{"formula": "orthorhombic Fe2MnPt3Ni2", "sg": "Cmmm", "xc": "PBEsol", "volume per atom [Å³ per atom]": 12.8}
{"formula": "orthorhombic GdLaRu4Si4", "sg": "Cmmm", "xc": "MACE-MPA-0 (machine-learned potential)", "volume per atom [Å³ per atom]": 17.5}
{"formula": "tetragonal SrCu2O2", "sg": "I41/amd", "case": "-1.6% biaxial strain in the (001) plane", "xc": "PBE", "volume per atom [Å³ per atom]": 14.9}
{"formula": "Ru2NiCu2", "sg": "Immm", "xc": "PBEsol", "volume per atom [Å³ per atom]": 12.1}
{"formula": "monoclinic Ga5AlN4P2", "sg": "Cm", "xc": "PET-OMat-S (machine-learned potential)", "volume per atom [Å³ per atom]": 14.2}
{"formula": "orthorhombic ZrTiO4", "sg": "Cmmm", "case": "+1.5% uniaxial strain along [010]", "xc": "PBEsol", "volume per atom [Å³ per atom]": 11.7}
{"formula": "orthorhombic PtAgCuAl", "sg": "Pmmm", "case": "+2.4% uniaxial strain along [001]", "xc": "PBE", "volume per atom [Å³ per atom]": 14.9}
{"formula": "alpha-SnS", "xc": "LDA", "volume per atom [Å³ per atom]": 23.0, "experiment": "volume 24.31 Å³/atom (diffraction)"}
{"formula": "trigonal WSiC2", "sg": "P3m1", "case": "+2.25% biaxial strain in the (0001) plane", "xc": "PBEsol", "volume per atom [Å³ per atom]": 11.9}
{"formula": "orthorhombic NbMoCo", "sg": "Ima2", "xc": "PBEsol", "volume per atom [Å³ per atom]": 14.3}
{"formula": "In3Ga3NAs5", "sg": "Pm", "case": "+1.6% uniaxial strain along [001]", "xc": "PET-OMat-S (machine-learned potential)", "volume per atom [Å³ per atom]": 24.3}
{"formula": "Sc3In2N5", "sg": "I4/mmm", "case": "+1.5% biaxial strain in the (001) plane", "xc": "PBE", "volume per atom [Å³ per atom]": 12.3}
{"formula": "rhombohedral CaTlScN2", "sg": "R3m", "xc": "PBEsol", "volume per atom [Å³ per atom]": 15.6}
{"formula": "orthorhombic ErMn6Al6", "sg": "Immm", "xc": "PBE", "volume per atom [Å³ per atom]": 14.4}
{"formula": "ZnSi2O5", "sg": "Cmcm", "xc": "SevenNet-l3i5 (machine-learned potential)", "volume per atom [Å³ per atom]": 9.9}
{"formula": "21R-ZnS", "sg": "R3m", "case": "started as R3m (form 1)", "xc": "PET-OMat-S (machine-learned potential)", "volume per atom [Å³ per atom]": 20.2, "experiment": "ZnS (16-layer polytype, P63mc): volume 19.78 Å³/atom (diffraction)"}
{"formula": "orthorhombic KLaHf2O6", "sg": "Pmm2", "xc": "SevenNet-0 (machine-learned potential)", "volume per atom [Å³ per atom]": 14.1}
{"formula": "orthorhombic ScFeTa2O8", "sg": "Imm2", "xc": "PBE", "volume per atom [Å³ per atom]": 11.8}
{"formula": "zinc-blende AlSb", "case": "at 4.5 GPa", "xc": "r2SCAN", "volume per atom [Å³ per atom]": 27.4, "experiment": "AlSb (F-43m) at ambient pressure: volume 28.86 Å³/atom (diffraction)"}
{"formula": "monoclinic GaAl3O6", "sg": "Cm", "case": "-1.5% biaxial strain in the (001) plane", "xc": "PET-MAD-S 1.6 (machine-learned potential)", "volume per atom [Å³ per atom]": 9.5}
{"formula": "L12 Pt3Pb", "sg": "Pm-3m", "xc": "LDA", "volume per atom [Å³ per atom]": 16.4, "experiment": "volume 16.71 Å³/atom (diffraction)"}
{"formula": "monoclinic Ba3Pb3Nb4S16", "sg": "C2/m", "xc": "PBEsol", "volume per atom [Å³ per atom]": 27.2}
{"formula": "monoclinic Pb3Se2Te", "sg": "C2/c", "xc": "PET-OMat-S (machine-learned potential)", "volume per atom [Å³ per atom]": 31.8}
{"formula": "cubic perovskite BaIrO3", "xc": "PBEsol", "volume per atom [Å³ per atom]": 12.9, "experiment": "volume 13.79 Å³/atom (diffraction)"}